Simulation summary

HgBe$_3$S$_2$Se$_2$ (No. 35)
functional: evGW@r²SCAN
theoretical band gap: 3.28 eV

AlRhF$_6$ (No. 148), [1-100] axis strained uniaxially by -1.5%
functional: B3PW91
theoretical smallest direct gap: 4.540 eV

GaAl2BAs4 (R3m)
functional: SCAN+rVV10
theoretical band gap: 0.46 eV

MgSrPdAg (No. 160)
functional: DFT-PBEsol
bulk modulus: 44 GPa

Ga$_4$SnSb$_2$S (No. 121)
functional: DFT-r2SCAN
remark: without LO-TO splitting
top optical phonon: 242 cm-1

V$_2$Co$_3$Ni (No. 65), at 5 GPa
functional: DFT-r2SCAN
lattice constant a: 3.558 Å
lattice constant b: 10.78 Å
lattice constant c: 3.351 Å
density: 8.719 g/cm³
mean distance to the nearest neighbour: 2.419 Å
shortest distance from Ni to its first shell of neighbours: 2.444 Å

TiTaNb$_2$N$_4$ (No. 99)
functional: r²SCAN+SOC
volume: 10.4 Å³/atom

SrAuAs (No. 194)
functional: DFT-PBEsol
volume: 24.1 Å³/atom

LaRh$_2$Zn$_3$ (No. 191)
functional: SOGGA
density of states within about 0.2 eV of the Fermi level: 0.510 states/eV per atom

ZnGa$_2$S$_4$ (No. 111)
functional: DFT-r2SCAN
volume: 20.7 Å³/atom

ordered K$_{0.75}$Rb$_{0.25}$SrBi (No. 107)
functional: DFT-PBEsol
shear modulus (Hill average): 5.81 GPa
Young's modulus (Hill average): 15.43 GPa
highest zone-centre vibration of the computed cell: 145.3 cm⁻¹
energy of mixing from RbSrBi and KSrBi in the P4/nmm structure: 0.626 meV/atom
Poisson's ratio (Hill average): 0.327
longitudinal speed of sound in a polycrystal: 2.304 km/s

HfIrCu (No. 63), biaxially strained by +0.8% in the (010) plane
functional: HSE12+SOC
density of states within about 0.2 eV of the Fermi level: 0.375 states/eV per atom
energy relative to the unstrained cell: 1.676 meV/atom
mean in-plane stress, positive in tension: 2.128 GPa

BaLuPd$_2$Ga$_2$ (No. 164)
functional: DFT-PBEsol
remark: doubtful
Drude plasma energy (along c): 2.866 eV

CdIn$_2$SiAs$_2$P$_2$ (No. 42)
functional: optB88-vdW
remark: doubtful: it includes the strain energy of another functional's geometry
energy of mixing from CdIn2SiAs4 and CdIn2SiP4 in the I-42m structure: 7.204 meV/atom

ZnAg$_2$SiTe$_4$ (No. 121)
functional: DFT-r2SCAN
hole mass (harmonic mean over directions): 0.187 m_e

WCuPtNi (No. 119)
functional: DFT-PBEsol
elastic Debye temperature: 309.0 K

Ru$_2$IrZn$_6$Pd$_3$ (No. 65)
functional: DFT-HSE06
volume: 13.8 Å³/atom

HfNiBi (No. 216), biaxially strained by +1.5% in the (110) plane
functional: DFT-HSE06
remark: without LO-TO splitting
top optical phonon: 188 cm-1

alpha-PbO2-type GeO$_2$
functional: DD-r²SCANH
theoretical smallest direct gap: 5.264 eV
experiment: GeO2 (rutile, P42/mnm): band gap = 4.68 eV (10 K, optical absorption)

ordered Sc$_{0.25}$In$_{0.25}$Ga$_{0.5}$N (No. 10), [001] axis strained uniaxially by +3%
functional: PET-MAD-S 1.6+D3(BJ) (machine-learned potential)
volume: 10.7 Å³/atom

Ge6SSe4Te (P3m1)
functional: DFT-PBEsol
bulk modulus: 48 GPa

Ir$_2$Rh$_3$Al$_5$ (No. 123)
functional: DFT-r2SCAN
energy of formation: -1.12 eV/atom

MgZn3S2Se2 (C2)
functional: DFT-r2SCAN
highest zone-centre vibration of the computed cell: 355.4 cm⁻¹
energy of mixing from Mg2SSe and Zn2SSe in the I-42d structure: 9.401 meV/atom

B$_2$NP (No. 122)
functional: DFT-HSE06
theoretical smallest direct gap: 3.356 eV

Re$_3$Ga (No. 225)
functional: DFT-HSE06
Poisson's ratio (Hill average): 0.374
longitudinal speed of sound in a polycrystal: 4.994 km/s
transverse speed of sound in a polycrystal: 2.242 km/s
elastic Debye temperature: 309.4 K

MgGeP2 (I-42d)
functional: DFT-HSE06
lattice constant a: 5.754 Å
lattice constant c: 10.61 Å
density: 3.005 g/cm³
mean distance to the nearest neighbour: 2.380 Å
experiment: MgGeP2 (sphalerite, F-43m): density = 2.92 g/cm³ (298 K, X-ray)

MgZn$_2$S$_3$ (No. 156)
functional: DFT-PBEsol
volume: 20.2 Å³/atom

Ca6AlGa3As8 (P1)
functional: DFT (LDA)
energy of formation: -0.93 eV/atom

TaZrMn$_4$ (No. 216), lattice parameters set to HfZrMn$_4$ values
functional: DFT-PBEsol
net moment: 0.52 μB/atom

BaAu$_2$AgZn$_2$ (No. 12)
functional: r²SCAN+D3(BJ)
volume: 21.6 Å³/atom

Mg4STe3 (R3m)
functional: DFT (LDA)
remark: doubtful: it includes the strain energy of another functional's geometry
energy of formation: -0.96 eV/atom

Sn3Ge5 (P-4m2), +0.75% biaxial strain in the (110) plane
functional: rSCAN
density of states within about 0.2 eV of the Fermi level: 0.032 states/eV per atom